Simulation summary

r2SCAN+D3(BJ) predicts that C$_{2}$ZnN$_{2}$ (I$\bar{4}$2d, tetragonal) (at 12 GPa) has a V/N of 12 Å^3/atom. PBEsol predicts that Sr$_{3}$Au$_{6}$Zn$_{3}$AlGa$_{2}$ (F222, orthorhombic) (-0.5% biaxial strain parallel to (010)) has a V/N of 21 Å^3/atom. HSE12s predicts that IrF$_{4}$ (Fdd2, orthorhombic) (at 7.5 GPa) has a calculated VBM–CBM gap of 2.2 eV. r2SCAN+D3(BJ) gives C$_{28}$H$_{24}$N$_{2}$O$_{4}$S$_{4}$ (P$\bar{1}$, triclinic) a lattice parameter a of 4.725 Å, a lattice parameter b of 11.02 Å, a cell length c of 12.61 Å, a ρ of 1.546 g cm⁻³, an average nearest-neighbour interatomic distance of 1.202 Å and a minimum distance from H to its nearest neighbors of 1.079 Å. r2SCAN predicts that Sc$_{2}$PtPdGa$_{2}$ (P$\bar{6}$m2, hexagonal) (cell parameters taken from Ti$_{2}$PtPdGa$_{2}$) has a density of states within about 0.2 eV of the Fermi energy of 0.421 states/eV per atom. PBEsol+SOC gives Sc$_{4}$GeSe$_{3}$ (Cmmm, orthorhombic) a density of states within about 0.2 eV of the Fermi energy of 0.447 states/eV per atom. PBEsol+DMFT predicts that TiTaSTe$_{3}$ (P3m1, trigonal) has a largest screened d-shell local moment in the paramagnetic phase of 0.108 μ_B, a max. instantaneous d moment of 1.565 μ_B and a mass enhancement factor of 1.053. PBEsol gives Ga$_{4}$Al$_{3}$As$_{7}$ (R3, rhombohedral) (at 4 GPa) a calculated VBM–CBM gap of 1.3 eV. r2SCAN+D3(BJ) gives CsKLaBiS$_{4}$ (P2/m, monoclinic) (cell parameters taken from CsKLaBiSe$_{4}$) a calculated VBM–CBM gap of 2.1 eV. r2SCAN+rVV10 gives CH$_{8}$N$_{4}$O$_{4}$Te (P$\bar{1}$, triclinic) (+1% biaxial strain parallel to (100)) an electron band mass of 0.98 m₀. HSE06 predicts that Cs$_{2}$PbF$_{2}$I$_{4}$ (I4/mmm, tetragonal) has a lattice parameter a of 8.335 Å, a cell length c of 11.16 Å, a ρ of 4.362 g cm⁻³ and an average nearest-neighbour interatomic distance of 2.900 Å. PBEsol gives MgC2 (P42/mnm) (+0.8% biaxial strain in the (001) plane) a threshold energy for strong absorption (10 per micrometer) of 4.472 eV, a R(589 nm) of 15.67 %, a real part of the complex refractive index at 589 nm of 2.311, an extinction coefficient at 589 nm of 0.000, a real part of the complex refractive index at 193 nm of 1.710 and an extinction coefficient at 193 nm of 1.967. PBEsol predicts that Ti2Ni7 (C2/m) has a V/N of 11 Å^3/atom. HSE06 predicts that BaSi$_{4}$O$_{9}$ (C2, monoclinic) has a Debye temperature from elastic constants of 595.0 K. HSE06 predicts that DyLuNi2Ga4 (Amm2) (remark: not the ground state) has a magnetic moment of 0.7 μB/atom. HSE06 gives CaPb$_{3}$Ge$_{2}$O$_{8}$ (C2, monoclinic) (uniaxial ε_[010] = +1%, ε$_{⊥}$ = 0) (remark: doubtful) an electron band mass of 1.21 m₀. BEEF-vdW predicts that GaAlSe3 (Cmc21) (+2% uniaxial strain along [001]) (remark: doubtful: it relaxed to a cell whose proportions differ from the given one's by over 8%) has a V/N of 27 Å^3/atom. PBEsol gives TeO$_{2}$ (Fdd2, orthorhombic) a lattice parameter a of 7.669 Å, a lattice parameter b of 10.56 Å, a cell length c of 4.564 Å, a ρ of 5.736 g cm⁻³ and an average nearest-neighbour interatomic distance of 1.914 Å. Experiment gives TeO2 (paratellurite, P41212) a density of 5.9 g/cm³ (single crystal, 293 K). r2SCAN+D3(BJ) predicts that Nb$_{2}$Mo$_{2}$S$_{7}$Se (P3m1, trigonal) has a V/N of 19 Å^3/atom. r2SCAN predicts that Cd$_{3}$Hg$_{2}$SSe$_{4}$ (R3m, rhombohedral) (-1% strain applied along the [0001] axis) has a V/N of 28 Å^3/atom. PBEsol+D3(BJ) gives Rb$_{3}$SbF$_{6}$ (R3, rhombohedral) an electron band mass of 1.94 m₀. GLLB-SC predicts that Cd3Zn2Se3Te2 (Cm) has an orientationally averaged effective hole mass (harmonic average) of 0.245 m₀. HSE06 gives BeCaO$_{2}$ (I$\bar{4}$2d, tetragonal) (+0.5% biaxial strain parallel to (001)) a threshold energy for strong absorption (10 per micrometer) of 7.430 eV, a R(589 nm) of 7.836 %, a real part of the complex refractive index at 589 nm of 1.778, an extinction coefficient at 589 nm of 0.000, a real part of the complex refractive index at 193 nm of 2.069 and an extinction coefficient at 193 nm of 0.000. PET-OMat-S (machine-learned potential) gives Nb7Ni (R-3m) (-1% uniaxial strain along [11-20]) a V/N of 17 Å^3/atom. PBEsol predicts that Fe3AlGe2 (P6/mmm) (spins alternating (0001) planes) has a density of states within about 0.4 eV of the Fermi energy of 0.613 states/eV per atom, a largest atomic spin magnetic moment of 1.549 μ_B and an energy relative to the ferromagnetically initialized state of -9.53 meV per Fe atom. LDA predicts that CO$_{2}$ (Pbcn, orthorhombic) has a V/N of 13 Å^3/atom. In experiments on CO2 (Pa-3), the volume is 14.82 Å³/atom (150 K, diffraction). PBEsol gives WCoNi2 (I4/mmm) a lowest zone-center optical phonon frequency (negative if imaginary) of 167.6 cm-1. LDA gives Ta$_{3}$Ru$_{2}$ (R$\bar{3}$m, rhombohedral) a density of states within about 0.2 eV of the Fermi energy of 1.005 states/eV per atom. LAK predicts that Pb2OSe (P4/nmm) (remark: doubtful) has an electron band mass of 0.26 m₀. GFN1-xTB (tight binding) gives TiMo$_{2}$S$_{6}$ (Cm, monoclinic) (-1% biaxial strain parallel to (100)) a calculated VBM–CBM gap of 0.2 eV. HSE12s+SOC predicts that MoP (P63/mmc) has a calculated VBM–CBM gap of 0.0 eV. When MoP (P-6m2) is measured, the band gap is 0 eV (a metal, no gap). PBEsol gives V3ZnN2 (P63/mmc) a V/N of 10 Å^3/atom.